Calculated properties

Co1 Cu1 Ni1, slab model of the (100) surface, ~12 Å thick ({0001} of the parent hexagonal lattice), outermost Co replaced by Ir
functional: DFT (PBEsol)
magnetic moment per atom: 0.43 μ_B/atom

Fe1 Mn2 Sn1 in Ama2, #40, (100) surface, film thickness 4.3 Å
functional: DFT-LDA
magnetic moment per atom: 2.41 μ_B/atom

B2 Co1 Mn1 in Pmc21, #26
functional: DFT (PBEsol)
magnetic moment per atom: 0.48 μ_B/atom
measured: Co0.5Mn0.5B (alloy, Pnma): saturation moment per atom = 0.4245 μB (VSM)

Co in Fm-3m, (110) surface, 7.5 Å film
functional: DFT-LDA
magnetic moment per atom: 1.64 μ_B/atom

FeNi3 in Fm-3m
functional: DFT (PBEsol)
magnetic moment per atom: 1.09 μ_B/atom
measured: FeNi3 (Cu3Au type, Pm-3m): saturation moment per atom = 1.2 μB (0 K, ordered state)

Ag1 Co2 Cu1 in Pmm2, #25
functional: WC
magnetic moment per atom: 0.81 μ_B/atom

Cu2Sb, (100) film, about 8 Å thick, with Mn for the outermost Cu
functional: DFT-LDA
magnetic moment per atom: 1.22 μ_B/atom

Al1 Co2 Fe1 in Fm-3m, #225, (110) surface, film thickness 8.0 Å
functional: DFT (PBEsol)
magnetic moment per atom: 1.18 μ_B/atom

Co1 Ni1 Si2 Zr1 in I-4m2, #119, (100) surface, film thickness 3.7 Å
functional: DFT-LDA
magnetic moment per atom: 0.00 μ_B/atom

Cr1 N5 Zr4 in Immm, #71, (010) surface, film thickness 4.5 Å
functional: DFT (PBEsol)
magnetic moment per atom: 0.21 μ_B/atom

Mn2 P1 Sb1 Se6 in R3, #146, 2D sheet, layer count 2
functional: r2SCAN meta-GGA
magnetic moment per atom: 0.80 μ_B/atom

VAsBr in P3m1, sheet, 1 layer
functional: MS2
magnetic moment per atom: 0.33 μ_B/atom